Computed values

InAlB2P4 (Pm) by HSE12s → calculated band gap 0.71 eV
As2 Ba1 Sr2 (P3̄m1) by WC → formation energy -1.23 eV per atom
I1 Li2 O6 Y1 (R3̄), at 16 GPa by DFT (PBEsol) → static dielectric constant 12.2
Be1 Te4 Zn3 (P4̄3m), biaxially strained by -0.75% in the (111) plane by SevenNet-l3i5 (machine-learned potential) → volume 27.7 Å³ per atom
N2 S2 Sb1 (C2/m) by rVV10 (remark: doubtful: the cell may not be fully relaxed) → highest zone-centre vibration of the computed cell 2303 cm⁻¹
Co6 Nb1 Ta1 (Fm3̄m), biaxially strained by +3% in the (110) plane by r2SCAN meta-GGA → resistivity at 300 K 12.5 μΩ cm
Al3 Cu2 Sr1 (P6/mmm) by DFT (PBEsol) → density of states within about 0.2 eV of the Fermi level 0.313 states/eV per atom, shear modulus (Hill average) 59.12 GPa, Young's modulus (Hill average) 143.4 GPa, elastic constant C11 147.2 GPa, elastic constant C12 45.02 GPa, elastic constant C13 46.46 GPa
Au2AgSn (P4/mmm) by SCAN → density of states within about 0.2 eV of the Fermi level 0.271 states/eV per atom, mean Fermi velocity 10.38 10⁵ m/s
Hg3NBr3 (Pm) by HSE06 hybrid DFT → calculated band gap 1.24 eV
Ga3NAs2 (P3m1) by DFT (PBEsol) → volume 18.7 Å³ per atom
Ag2 Ge1 S4 Si1 (Fmm2) by DFT-LDA → volume 20.2 Å³ per atom
Mo1 O6 Pb3 (R3̄) by DFT (PBEsol) → elastic Debye temperature 188.2 K
Cd1 Se1 Sn1 Te1 (Pmn2₁) by rVV10 → formation energy -0.37 eV per atom
K1 Rb1 S1 (P4/nmm) by HSE06 hybrid DFT → volume 34.1 Å³ per atom
Ti3Sn (Pm-3m), +1% uniaxial strain along [111] by vdW-DF-cx → lowest optical phonon at the zone centre (negative if imaginary) 161.5 cm⁻¹
Be1 Mg3 S1 Te3 (R3m) by PET-OMat-S (machine-learned potential) (remark: without LO-TO splitting) → highest zone-center phonon frequency 422 cm⁻¹
Ni2 Sn1 (Fd3̄m) by r2SCAN meta-GGA → formation energy 0.06 eV per atom
Cs2 H2 Pt1 (I4/mmm) by DFT (PBEsol) → volume 24.9 Å³ per atom
Cu1 Mo1 Ni1 Ti3 (I4/mmm) by EAM (force field) → volume 15.2 Å³ per atom
ceria (CeO₂), +0.8% [110] uniaxial strain by r2SCAN meta-GGA → density 7.103 g/cm³, mean distance to the nearest neighbour 2.346 Å, shortest distance from Ce to its first shell of neighbours 2.346 Å, longest distance from Ce to its first shell of neighbours 2.364 Å, mean transverse strain -0.274 % [lab value: unstrained CeO2 (cubic, Fm-3m): density 7.13 g/cm³ (polycrystal, 294 K)]
Cs1 Na1 O4 Os1 (I4̄) by DD-r2SCANH → calculated smallest direct gap 5.035 eV
Cd3 O5 Sr2 (Cmmm) by r2SCAN+rVV10 → formation energy -1.79 eV per atom
Hg4 Mg1 S5 (I4̄m2) by DFT (PBEsol) (remark: doubtful: the gap is so narrow that the bands may be crossed or inverted) → calculated band gap 0.03 eV
O3 Sc2 (R3̄) by r2SCAN-L → volume 12.3 Å³ per atom [lab value: O3 Sc2 (Ia-3): volume 11.96 Å³/atom (diffraction)]